Calculated properties

formula & symmetry & system & functional & remark & volume [Å³ per atom] & measured \\
\hline
AlPtBa & P6̄m2 & - & PBE & - & 27.7 & - \\
lithium hydroxide & Cmcm & - & PBE+D3 & - & 7.6 & LiOH (P4/nmm): volume 9.08 Å³/atom (diffraction) \\
BiZnCu₆ & Pmm2 & +2% biaxial strain parallel to (010) & r2SCAN & - & 14.0 & - \\
Sn₃Ge₂Si & Cm & - & PET-OMat-S (machine-learned potential) & - & 29.2 & - \\
GaIn₃P₃As & Pmm2 & - & PBE & - & 25.9 & - \\
BiInCuZr & P4/nmm & +1% biaxial strain parallel to (001) & PBE & - & 21.6 & - \\
yttrium orthoaluminate & Imma & pressurized to 2 GPa & PET-OMat-S (machine-learned potential) & - & 10.3 & YAlO3 (P63/mmc) at ambient pressure: volume 12.34 Å³/atom (diffraction) \\
Co₂FeCrN₄ & Cm & -1.5% biaxial strain parallel to (001) & r2SCAN & - & 9.5 & - \\
Sc₂PCl & Fmmm & - & SevenNet-0 (machine-learned potential) & doubtful: it relaxed to a cell whose proportions differ from the given one's by over 8% & 20.2 & - \\
ordered Sn₀.₂₅Si₀.₂₅Ge₀.₅ & Cm & +1% biaxial strain parallel to (001) & WC & - & 25.4 & - \\
AgSrAs & P42/mmc & - & PET-OMAD-S (machine-learned potential) & - & 30.8 & AgSrAs (P63/mmc): volume 24.55 Å³/atom (diffraction) \\
ordered HgSe₀.₄Te₀.₆ & I4̄m2 & - & LDA & - & 31.6 & - \\
Zn₃Ag & P6̄m2 & +1.2% biaxial strain parallel to (0001) & PBE+D4 & - & 15.2 & - \\
lanthanum oxyselenide & P3̄m1 & - & CHGNet 0.3.0 (machine-learned potential) & - & 21.2 & volume 20.44 Å³/atom (diffraction) \\
Ni₂ErBaO₅ & P4/mmm & - & PBE+U & - & 12.7 & - \\
Co₇PtGe₇Si & Cm & - & r2SCAN & - & 13.1 & - \\